DFT results

triclinic Hg<sub>3</sub>GeO<sub>4</sub> [P1]; r2SCANh (remark: without LO-TO splitting); ω<sub>max</sub>(Γ) 819 1/cm
Zn4V2O9 [P21]; DFT (r2SCAN) (remark: without LO-TO splitting); ω<sub>max</sub>(Γ) 971 1/cm
monoclinic gallium sesquitelluride [Cc]; DFT (r2SCAN) (remark: without LO-TO splitting); ω<sub>max</sub>(Γ) 232 1/cm
monoclinic lithium triniobate [P2<sub>1</sub>/c]; hybrid DFT (HSE06) (remark: without LO-TO splitting); ω<sub>max</sub>(Γ) 929 1/cm
monoclinic Ga<sub>2</sub>SrAs<sub>2</sub> [P2/m]; DFT (r2SCAN) (remark: without LO-TO splitting); ω<sub>max</sub>(Γ) 283 1/cm
monoclinic La<sub>2</sub>O<sub>4</sub> [C2/m]; r2SCANh (remark: without LO-TO splitting); ω<sub>max</sub>(Γ) 911 1/cm
NaYMnWO6 [P21]; r2SCAN+U (remark: without LO-TO splitting); ω<sub>max</sub>(Γ) 825 1/cm
NaSi2N3 [Cmc21]; DFT (r2SCAN) (remark: without LO-TO splitting); ω<sub>max</sub>(Γ) 1120 1/cm
MgZnS2 [Pna21]; r2SCANh (remark: without LO-TO splitting); ω<sub>max</sub>(Γ) 365 1/cm
orthorhombic GaFeMnO<sub>4</sub> [Imma]; r2SCAN+U (remark: without LO-TO splitting); ω<sub>max</sub>(Γ) 666 1/cm
tetragonal AgKO [I4/mmm]; DFT (r2SCAN) (remark: without LO-TO splitting); ω<sub>max</sub>(Γ) 502 1/cm
CuHgMn2O6 [C2/m]; r2SCAN+U (remark: without LO-TO splitting); ω<sub>max</sub>(Γ) 634 1/cm
tetragonal LaVO4 [I41/amd]; hybrid DFT (HSE06) (remark: without LO-TO splitting); ω<sub>max</sub>(Γ) 909 1/cm [measured: LaVO4 (monazite, P21/c): highest zone-centre phonon 881 cm⁻¹ (infrared)]
tetragonal lithium yttrium tetrafluoride [I4<sub>1</sub>/a]; r2SCAN0 (remark: without LO-TO splitting); ω<sub>max</sub>(Γ) 478 1/cm [measured: highest zone-centre phonon 447 cm⁻¹ (Raman)]
chalcopyrite BeSiAs2 [I-42d]; r2SCANh (remark: without LO-TO splitting); ω<sub>max</sub>(Γ) 561 1/cm
monoclinic strontium molybdate(VI) [C2/m]; hybrid DFT (HSE06) (remark: without LO-TO splitting); ω<sub>max</sub>(Γ) 987 1/cm [measured: SrMoO4 (I41/a): highest zone-centre phonon 888 cm⁻¹ (spontaneous Raman)]